crystal; space group; case; experiment; functional; volume [Å³ per atom]
Sr2SnTiO6; P4/mmm; at a pressure of 3 GPa; -; rigid-ion Morse (force field); 13
GeSi4C5; R3m; -; -; PBEsol+D3; 11
Ni4SiTi3; Pm; -; -; PET-OMat-S (machine-learned potential); 13
SnGeSi; Pmm2; -; -; GFN1-xTB (tight binding); 26
sederholmite (NiSe); -; -; volume = 15.55 Å³/atom (diffraction); SCAN; 15
CdZnSe2; P3m1; +0.5% strain applied along the [0001] axis; -; GGA-PBEsol; 25
BiNbO4; Pnna; -; volume = 13.83 Å³/atom (diffraction); GGA-PBEsol; 14
InAlPSb; R3m; -; -; MACE-MPA-0 (machine-learned potential); 28
HfZrTi2O8; C222; biaxial ε∥ = -2%, (100) plane; -; r²SCAN; 13
Fe9Pt2Ge; Cmmm; -1% strain applied along the [100] axis; -; GGA-PBE; 13
Sn3S2Se4; R3; at 0.5 GPa; -; PET-MAD-S 1.6+D3(BJ) (machine-learned potential); 25
In3Ga2Al2P7; R3m; +2.4% biaxial strain in the (10-10) plane; -; LDA; 23